First-principles data

[GGA-PBEsol] Ca2PI in R-3m, P = 2 GPa (remark: without LO-TO splitting): highest Γ-point phonon frequency = 270 cm⁻¹
[GGA-PBEsol] TiTaZrAl5 in P4/mmm (remark: without LO-TO splitting): highest Γ-point phonon frequency = 319 cm⁻¹
[PET-OMAD-S (machine-learned potential)] delafossite CuGaO2, P = 15 GPa (remark: without LO-TO splitting): highest Γ-point phonon frequency = 768 cm⁻¹ [measured: CuGaO2 (rhombohedral delafossite, R-3m) at ambient pressure: highest zone-centre phonon = 729 cm⁻¹ (Raman spectroscopy)]
[MACE-MPA-0 (machine-learned potential)] CsCl-type ZrRu (remark: without LO-TO splitting): highest Γ-point phonon frequency = 162 cm⁻¹
[LDA] alpha-GeTe in R3m, +3% biaxial strain in the (11-20) plane (remark: without LO-TO splitting): highest Γ-point phonon frequency = 134 cm⁻¹ [measured: unstrained GeTe (rhombohedral, R3m): highest zone-centre phonon = 140 cm⁻¹ (A1 mode, Raman)]
[PET-OMAD-S (machine-learned potential)] L10 TiAl (remark: without LO-TO splitting): highest Γ-point phonon frequency = 304 cm⁻¹
[PET-OMAD-S (machine-learned potential)] LaRh2Si2 in I4/mmm (remark: without LO-TO splitting): highest Γ-point phonon frequency = 351 cm⁻¹
[GGA-PBE] B2 MgAg in Pm-3m (remark: without LO-TO splitting): highest Γ-point phonon frequency = 195 cm⁻¹
[GGA-PBE] rock-salt SrSe in Fm-3m (remark: without LO-TO splitting): highest Γ-point phonon frequency = 131 cm⁻¹ [measured: zone-centre TO phonon = 141 cm⁻¹]
[PET-OMat-S (machine-learned potential)] Ti2AlCu in P4mm (remark: without LO-TO splitting): highest Γ-point phonon frequency = 286 cm⁻¹
[PET-MAD-S 1.6 (machine-learned potential)] HfZrNb2N4 in I-4m2 (remark: without LO-TO splitting): highest Γ-point phonon frequency = 502 cm⁻¹
[GGA-PBEsol] WGeC2 in R3m (remark: without LO-TO splitting): highest Γ-point phonon frequency = 662 cm⁻¹
[PET-OMat-S (machine-learned potential)] TiTaIr2 in P4/mmm (remark: without LO-TO splitting): highest Γ-point phonon frequency = 285 cm⁻¹
[PET-OMAD-S (machine-learned potential)] Sc2In in P63/mmc (remark: without LO-TO splitting): highest Γ-point phonon frequency = 222 cm⁻¹
[r²SCAN] BaScGeH in P-6m2 (remark: without LO-TO splitting): highest Γ-point phonon frequency = 795 cm⁻¹
[GGA-PBEsol] GaN, (11-20) plane strained biaxially by -1.6% (remark: without LO-TO splitting): highest Γ-point phonon frequency = 702 cm⁻¹ [measured: unstrained GaN (P63mc): highest zone-centre phonon = 692 cm⁻¹ (300 K, inelastic x-ray scattering)]